{"compound": "Nb2CrSe4", "space_group": "C2/m", "system": "+1% uniaxial strain along [100]", "method": "DFT (r2SCAN)", "remark": "doubtful", "near-Fermi-level density of states (DOS, window half-width ≈ 0.2 eV) [states/eV per atom]": 0.773, "E_strain [meV per atom]": 0.747, "uniaxial stress σ (positive in tension) [GPa]": 1.369}
{"compound": "orthorhombic perovskite strontium stannate", "space_group": "Pnma", "system": "at a pressure of 2.5 GPa", "method": "rigid-ion Morse (force field)", "average volume per atom [Å³ per atom]": 13.1, "measured": "SrSnO3 (Pnma) at ambient pressure: volume 13.13 Å³/atom (diffraction)"}
{"compound": "O6RuSnSr2", "space_group": "P4/mmm", "method": "SevenNet-l3i5 (machine-learned potential)", "C44 [GPa]": 61.16, "ν_VRH": 0.300, "aggregate compressional wave velocity V_P [km s⁻¹]": 6.349, "polycrystalline shear wave velocity [km s⁻¹]": 3.394, "Debye temperature Θ_D from the average sound velocity [K]": 476.1}
{"compound": "Al2GaN4Sc", "space_group": "Pm", "system": "+2.25% uniaxial deformation along [010]", "method": "PET-MAD-S 1.6 (machine-learned potential)", "E_strain [meV per atom]": 4.501, "uniaxial stress σ (positive in tension) [GPa]": 5.472}
{"compound": "Si2TiZr", "space_group": "Pmmn", "system": "at the lattice parameters of ZrTiGe2", "method": "SCAN", "near-Fermi-level density of states (DOS, window half-width ≈ 0.2 eV) [states/eV per atom]": 0.403}
{"compound": "BrNZn2", "space_group": "P3m1", "method": "DFT (r2SCAN)", "remark": "doubtful: it includes the strain energy of another functional's geometry", "ΔH_f [eV atom⁻¹]": -0.31}
{"compound": "GeO4Sn", "system": "2D sheet", "method": "DFT (PBEsol)", "IP [eV]": 8.47}
{"compound": "Au3PdSb", "space_group": "P2/m", "method": "DFT (LDA)", "near-Fermi-level density of states (DOS, window half-width ≈ 0.2 eV) [states/eV per atom]": 0.408}
{"compound": "Hf3Si8Ti5", "space_group": "Pm", "method": "DFT (PBE)", "remark": "doubtful: the average over energy may be far from the value at the Fermi level itself, and can even change the other way", "near-Fermi-level density of states (DOS, window half-width ≈ 0.4 eV) [states/eV per atom]": 0.390}
{"compound": "hexagonal barium zirconium selenide", "method": "optB86b-vdW", "remark": "doubtful: it includes the strain energy of another functional's geometry", "ΔH_f [eV atom⁻¹]": -1.66}
{"compound": "FeRhPtAl", "space_group": "Pmmm", "method": "DFT (PBEsol)", "net magnetic moment μ [μB/atom]": 0.94}
{"compound": "Cl2Li5PS4", "space_group": "Amm2", "system": "+1.5% uniaxial deformation along [010]", "method": "DFT (PBE)", "average volume per atom [Å³ per atom]": 19.0}
{"compound": "Al8Ni4Y", "space_group": "I4/mmm", "method": "DFT (PBEsol)", "computed band gap E_g [eV]": 0.00}
{"compound": "BaMnSn2", "space_group": "I4/mmm", "method": "DFT (PBE)", "remark": "doubtful: it includes the strain energy of another functional's geometry", "ΔH_f [eV atom⁻¹]": -0.18}
{"compound": "Al3InN4", "space_group": "P3m1", "system": "at a pressure of 4 GPa", "method": "PBE+D4", "reciprocal of the direction-averaged inverse hole effective mass [m_e]": 0.723}
{"compound": "MgCuPCl", "space_group": "Pmm2", "system": "at 6 GPa", "method": "LDA (VWN)", "near-Fermi-level density of states (DOS, window half-width ≈ 0.2 eV) [states/eV per atom]": 0.213, "average Fermi velocity [10⁵ m/s]": 5.172}